[PET-OMAD-S (machine-learned potential)] Mg3SSe2 (Immm, #71): shear modulus (Hill average) = 44.74 GPa, Young's modulus (Hill average) = 109.1 GPa, Poisson's ratio (Hill average) = 0.220, longitudinal speed of sound in a polycrystal = 5.740 km/s, transverse speed of sound in a polycrystal = 3.440 km/s, elastic Debye temperature = 422.8 K
[SevenNet-l3i5 (machine-learned potential)] GaAl3BP5 (R3m, #160): shear modulus (Hill average) = 33.45 GPa, Young's modulus (Hill average) = 88.00 GPa, elastic constant C11 = 111.4 GPa, elastic constant C12 = 66.22 GPa, elastic constant C13 = 44.55 GPa, elastic constant C33 = 190.7 GPa
[MACE-MPA-0 (machine-learned potential)] Ni-Ag-Cu-Al compound NiAgCu3Al2 (Cm, #8): shear modulus (Hill average) = 39.12 GPa, Young's modulus (Hill average) = 106.3 GPa, highest zone-centre vibration of the computed cell = 298.0 cm⁻¹, Poisson's ratio (Hill average) = 0.359, longitudinal speed of sound in a polycrystal = 4.905 km/s, transverse speed of sound in a polycrystal = 2.300 km/s
[PET-OMat-S (machine-learned potential)] LiCuGa2Se3S (Cm, #8): shear modulus (Hill average) = 25.70 GPa, Young's modulus (Hill average) = 66.01 GPa, highest zone-centre vibration of the computed cell = 396.9 cm⁻¹, energy of mixing from LiCuGa2Se4 and LiCuGa2S4 in the I-42m structure = 3.511 meV/atom, Poisson's ratio (Hill average) = 0.284, longitudinal speed of sound in a polycrystal = 4.352 km/s
[PET-OMAD-S (machine-learned potential)] strontium silver rhodium hydride (SrAgRhH6) (F-43m, #216): shear modulus (Hill average) = 20.55 GPa, Young's modulus (Hill average) = 54.82 GPa, elastic constant C11 = 83.19 GPa, elastic constant C12 = 40.90 GPa, elastic constant C44 = 20.16 GPa, Poisson's ratio (Hill average) = 0.334
[MACE-MPA-0 (machine-learned potential)] Ti5Ir3 (P4/mmm): shear modulus (Hill average) = 72.05 GPa, Young's modulus (Hill average) = 194.3 GPa, elastic constant C11 = 291.5 GPa, elastic constant C12 = 181.4 GPa, elastic constant C13 = 174.8 GPa, elastic constant C33 = 280.4 GPa
[MACE-MPA-0 (machine-learned potential)] Zn2SO (Pm, #6): shear modulus (Hill average) = 32.80 GPa, Young's modulus (Hill average) = 87.28 GPa, highest zone-centre vibration of the computed cell = 433.6 cm⁻¹, energy of mixing from ZnO and ZnS in the R3m structure = 66.29 meV/atom, Poisson's ratio (Hill average) = 0.330, longitudinal speed of sound in a polycrystal = 5.261 km/s
[SevenNet-0 (machine-learned potential)] Co4MnNi3B4 (Amm2): shear modulus (Hill average) = 85.48 GPa, Young's modulus (Hill average) = 227.8 GPa, highest zone-centre vibration of the computed cell = 549.1 cm⁻¹, energy of mixing from CoNiB and CoMnB in the Fmmm structure = 13.26 meV/atom, Poisson's ratio (Hill average) = 0.332, longitudinal speed of sound in a polycrystal = 6.531 km/s
[GGA-PBEsol] rubidium potassium silver antimonide (RbK2Ag3Sb2) (R-3m, #166): shear modulus (Hill average) = 11.95 GPa, Young's modulus (Hill average) = 30.34 GPa, elastic constant C11 = 38.77 GPa, elastic constant C12 = 12.96 GPa, elastic constant C13 = 13.80 GPa, elastic constant C33 = 38.87 GPa
[HSE12s] cesium rubidium thallium bromide (Cs2Rb2TlBr5) (C2, #5): shear modulus (Hill average) = 5.97 GPa, Young's modulus (Hill average) = 15.36 GPa, highest zone-centre vibration of the computed cell = 89.92 cm⁻¹, energy of mixing from Cs4TlBr5 and Rb4TlBr5 in the I4 structure = 4.569 meV/atom, Poisson's ratio (Hill average) = 0.286, longitudinal speed of sound in a polycrystal = 2.258 km/s
[PET-OMAD-S (machine-learned potential)] zinc-blende GaP (F-43m): shear modulus (Hill average) = 45.11 GPa, Young's modulus (Hill average) = 113.6 GPa, elastic constant C11 = 119.0 GPa, elastic constant C12 = 58.15 GPa, elastic constant C44 = 58.75 GPa, Poisson's ratio (Hill average) = 0.259; vs experiment: shear modulus 55.3 GPa (isotropic average of measured elastic constants), Young's modulus 142 GPa, C11 141 GPa, C12 62.5 GPa (cubic, single crystal), C44 70.47 GPa (single crystal, 300 K), Poisson's ratio 0.307 (zincblende)
[PET-OMAD-S (machine-learned potential)] GaAl2P2As (I-4m2, #119): shear modulus (Hill average) = 40.43 GPa, Young's modulus (Hill average) = 103.0 GPa, elastic constant C11 = 139.6 GPa, elastic constant C12 = 31.41 GPa, elastic constant C13 = 57.78 GPa, elastic constant C33 = 112.2 GPa
[SevenNet-0 (machine-learned potential)] Ni-Pd-Ag compound NiPdAg4 (Pmmm, #47): shear modulus (Hill average) = 19.15 GPa, Young's modulus (Hill average) = 54.25 GPa, Poisson's ratio (Hill average) = 0.416, longitudinal speed of sound in a polycrystal = 3.622 km/s, transverse speed of sound in a polycrystal = 1.372 km/s, elastic Debye temperature = 183.1 K
[PET-OMAD-S (machine-learned potential)] Ca-Cd-Ag-In compound CaCdAgIn (F-43m, #216): shear modulus (Hill average) = 17.73 GPa, Young's modulus (Hill average) = 47.86 GPa, elastic constant C11 = 62.70 GPa, elastic constant C12 = 48.41 GPa, elastic constant C44 = 32.01 GPa, Poisson's ratio (Hill average) = 0.350
[GGA-PBEsol] In4PAs2Sb (I-4, #82): shear modulus (Hill average) = 25.60 GPa, Young's modulus (Hill average) = 66.32 GPa, elastic constant C11 = 76.59 GPa, elastic constant C12 = 42.76 GPa, elastic constant C13 = 42.85 GPa, elastic constant C33 = 76.46 GPa
[SevenNet-0 (machine-learned potential)] NbNi2Mg (P4/mmm): shear modulus (Hill average) = 37.16 GPa, Young's modulus (Hill average) = 103.6 GPa, elastic constant C11 = 202.2 GPa, elastic constant C12 = 130.4 GPa, elastic constant C13 = 150.8 GPa, elastic constant C33 = 203.2 GPa